AgBiOS (space group P4/nmm, tetragonal) / r2SCAN / electronic permittivity by r2SCAN: 9.58
NaInTe2 (space group I4/mcm) / r2SCAN / electronic permittivity by r2SCAN: 7.87
NaMg₃InS₅ (space group C2/m, monoclinic) / r2SCAN / electronic permittivity by r2SCAN: 5.24
Li₅AuO₄ (space group Fddd, orthorhombic) / r2SCAN / electronic permittivity by r2SCAN: 3.58
SrBeScF₇ (space group P2₁/m, monoclinic) / r2SCAN / electronic permittivity by r2SCAN: 1.93
LuYCu₂Te₄ (space group P2/m, monoclinic) / r2SCAN / electronic permittivity by r2SCAN: 10.72
beryllium metaphosphate (BeP₂O₆) (space group I4̄2d, tetragonal) / r2SCAN / electronic permittivity by r2SCAN: 2.37
Li₃Cu₃V₂O₈ (space group Pm, monoclinic) / r2SCAN / electronic permittivity by r2SCAN: 6.23
CBTS (BaCu₂SnS₄) (space group P3₁21, trigonal) / r2SCAN / electronic permittivity by r2SCAN: 7.84; vs expt.: BaCu2SnS4 (trigonal P31): electronic permittivity = 4.8 (film, spectroscopic ellipsometry)
sodium cyanate (NaOCN) (space group Cm, monoclinic) / r2SCAN / electronic permittivity by r2SCAN: 2.17
Li₂MgS₂ (space group P6₃mc, hexagonal) / r2SCAN / electronic permittivity by r2SCAN: 3.61
YBiTe₃ (space group P3m1, trigonal) / r2SCAN / electronic permittivity by r2SCAN: 12.68
MgIn2S4 (space group I-4) / r2SCAN / electronic permittivity by r2SCAN: 4.85
Cs2Ga2GeAs4 (space group Ibam) / r2SCAN / electronic permittivity by r2SCAN: 7.71
cubic strontium titanate / r2SCAN / electronic permittivity by r2SCAN: 5.64; vs expt.: electronic permittivity = 5.2 (perovskite)
Tl₃SbS₃ (space group R3m, rhombohedral) / r2SCAN / electronic permittivity by r2SCAN: 8.13
Ba₂AgReO₆ (space group R3̄, rhombohedral) / r2SCAN / electronic permittivity by r2SCAN: 5.28
potassium cuprate(III) (KCuO₂) (space group Cmcm, orthorhombic) / r2SCAN / electronic permittivity by r2SCAN: 3.67
Pb2ZnWO6 (space group Fm-3m) / r2SCAN / electronic permittivity by r2SCAN: 6.23
NaLi2AlF6 (space group R3) / r2SCAN / electronic permittivity by r2SCAN: 1.91
InPaO₄ (space group C2/c, monoclinic) / r2SCAN / electronic permittivity by r2SCAN: 5.18
NaNO3 (space group Ccc2) / r2SCAN / electronic permittivity by r2SCAN: 1.73
rocksalt magnesium selenide (space group Fm3̄m, cubic) / r2SCAN / electronic permittivity by r2SCAN: 5.76; vs expt.: electronic permittivity = 5.95 (rock-salt)
LuOCl (space group R-3m) / r2SCAN / electronic permittivity by r2SCAN: 3.52
beta-beryllium oxide / r2SCAN / electronic permittivity by r2SCAN: 2.88; vs expt.: BeO (P63mc): electronic permittivity = 2.95 (square of refractive index)
Sr2MgMoO6 (space group I4/m) / r2SCAN / electronic permittivity by r2SCAN: 4.42
CsAu₃Se₂ (space group P3̄m1, trigonal) / r2SCAN / electronic permittivity by r2SCAN: 5.61
BBO (BaB₂O₄) (space group P2₁2₁2₁, orthorhombic) / r2SCAN / electronic permittivity by r2SCAN: 2.87
lithium metaphosphate (LiPO₃) (space group I4̄2d, tetragonal) / r2SCAN / electronic permittivity by r2SCAN: 2.36
CsLiCd₃O₄ (space group P2₁/m, monoclinic) / r2SCAN / electronic permittivity by r2SCAN: 4.69
zinc metaphosphate (ZnP₂O₆) (space group C2, monoclinic) / r2SCAN / electronic permittivity by r2SCAN: 2.12
chalcopyrite BeSiP₂ / r2SCAN / electronic permittivity by r2SCAN: 8.68